Crystal & Space group & Case & Method & Result & measured \\
\hline
TlMgLi2 & Fm-3m & - & PBEsol & formation energy per atom -0.23 eV per atom & - \\
AlGaO3 & R-3 & +3% biaxial strain in the (0001) plane & HSE06@PBE & theoretical energy gap 5.10 eV & AlGaO3 (alloy, R-3c): band gap 6.45 eV (film, XPS energy-loss onset) \\